PET-MAD-S 1.6+D3(BJ) (machine-learned potential) predicts that ZnHg3Se4 (P-43m) has a mean lattice thermal conductivity at 300 K of 0.516 W/(m K) and a mean lattice thermal conductivity at 300 K with a single isotope of each element of 0.516 W/(m K).
PBEsol predicts that OsB (Immm) has a density of states within about 0.2 eV of the Fermi level of 0.224 states/eV per atom, a mean Fermi velocity of 7.916 10⁵ m/s, a Drude plasma energy (mean over directions) of 6.150 eV and a resistivity times mean free path, ρλ (mean over directions) of 11.03 10⁻¹⁶ Ω m².
HISS gives Mg4SSe3 (Amm2) a calculated band gap of 4.14 eV.
LDA predicts that SrLaZnNbO6 (P1) (remark: doubtful) has a mean electron mass of 2.25 m_e.
GW (G₀W₀@r2SCAN) predicts that Be2Cd2ZnHgS6 (Cm) (+1.5% shear strain between [100] and [010]) has a calculated band gap of 2.51 eV.
r2SCAN predicts that anatase HfO2 (I41/amd) has a lowest optical phonon at the zone centre (negative if imaginary) of 116.8 cm⁻¹.
PBEsol gives Lu2TiO5 (C2/c) (remark: doubtful) a hole mass (harmonic mean over directions) of 3.364 m_e.
PBEsol predicts that HfWO5 (Amm2) has a lowest optical phonon at the zone centre (negative if imaginary) of -175.2 cm⁻¹.
PBEsol predicts that NiPt5Fe2 (I4/mmm) has a density of states within about 0.2 eV of the Fermi level of 1.054 states/eV per atom, a spin polarisation near the Fermi level of -51.93 % and a largest spin moment on one atom of 3.183 μB.
LAK predicts that GaAlNP (P3m1) (at 3 GPa) has a volume of 15.5 Å³/atom.
r2SCAN predicts that Sc2AlIn3Se6 (Cm) (remark: doubtful: the cells may differ in a second way, such as a distortion that only some of them made, so their differences needn't come from the stated change) has a volume of 26.4 Å³/atom.
SOGGA11 gives LaLuAg2Cu2Zn6 (Imm2) (-0.8% biaxial strain in the (010) plane) a density of states within about 0.4 eV of the Fermi level of 0.460 states/eV per atom.
r2SCAN predicts that Be2SrAs2 (P-3m1) (remark: without LO-TO splitting) has a top optical phonon of 474 cm-1.
PBEsol predicts that ZnAs2 (Pna21) has a lowest optical phonon at the zone centre (negative if imaginary) of 54.07 cm⁻¹.
PET-OMat-S (machine-learned potential) gives ScAlN2 (P4mm) a volume of 10.2 Å³/atom.
SOGGA predicts that Fe6Co3Ni (Amm2) has a density of states within about 0.4 eV of the Fermi level of 1.036 states/eV per atom, a spin polarisation near the Fermi level of -38.49 % and a largest spin moment on one atom of 2.555 μB.
PBEsol predicts that Zn2AlBiO6 (R3) (-2% biaxial strain in the (11-20) plane) has a volume of 10.6 Å³/atom.
PET-OMat-S (machine-learned potential) gives BaYZnAg3 (Cc) a volume of 25.8 Å³/atom.
rev-vdW-DF2 predicts that NbSi (Pnma) (remark: doubtful: it includes the strain energy of another functional's geometry) has an energy of formation of -0.49 eV/atom.
r2SCAN predicts that Li2PtSb (F-43m) has a density of states within about 0.2 eV of the Fermi level of 0.291 states/eV per atom, a mean Fermi velocity of 8.567 10⁵ m/s, a Drude plasma energy (mean over directions) of 6.199 eV and a resistivity times mean free path, ρλ (mean over directions) of 11.60 10⁻¹⁶ Ω m².
r2SCAN predicts that Mo2RuRh3Si2 (I4mm) (-0.8% uniaxial strain along [110]) has a lattice constant a of 3.932 Å, a lattice constant c of 13.89 Å, a density of 10.17 g/cm³, a mean distance to the nearest neighbour of 2.528 Å, a shortest distance from Ru to its first shell of neighbours of 2.445 Å and a longest distance from Ru to its first shell of neighbours of 2.445 Å.
optB88-vdW gives MgIn2 (Cmmm) a density of states within about 0.2 eV of the Fermi level of 0.415 states/eV per atom.
PBEsol gives bixbyite In2O3 (remark: without LO-TO splitting) a top optical phonon of 598 cm-1. Experimentally, it has a highest zone-centre phonon of 628 cm⁻¹ (cubic bixbyite, powder, 300 K, Raman scattering).
HSE06 gives Ra2SrCaBr8 (C2/m) a calculated smallest direct gap of 5.318 eV.
LDA gives Co7Cu (Fm-3m) an energy of formation of 0.08 eV/atom.
TASK predicts that ZnTeO4 (P2/c) (+3.6% biaxial strain in the (010) plane, other dimensions held) has a calculated band gap of 1.99 eV.
PBEsol gives Ba4MgTe5 (R-3m) a bulk modulus of 35 GPa.
HSE06+D3(BJ) predicts that ScBi3Se2Te4 (Pm) has a highest zone-centre vibration of the computed cell of 236.4 cm⁻¹.
r2SCAN-L gives LaScRhSi2 (I-4m2) (remark: doubtful: it includes the strain energy of another functional's geometry) an energy of formation of -0.90 eV/atom.
r2SCAN predicts that GeSn6C (P3m1) (remark: without LO-TO splitting) has a top optical phonon of 516 cm-1.
r2SCAN gives Ti2Ta3 (R-3m) a volume of 17.6 Å³/atom.
r2SCAN+rVV10 predicts that Heusler NbCo2Al (Fm-3m) (+4.5% shear strain between [001] and [110]) has a density of states within about 0.2 eV of the Fermi level of 0.214 states/eV per atom, a mean Fermi velocity of 4.472 10⁵ m/s, a spin polarisation near the Fermi level of 99.94 %, a largest spin moment on one atom of 1.185 μB, an energy relative to the unstrained cell of 11.30 meV/atom and a shear stress of 6.201 GPa. Measurements on unstrained NbCo2Al (Fm-3m) find an ordered moment of 0.67 μB (for Co).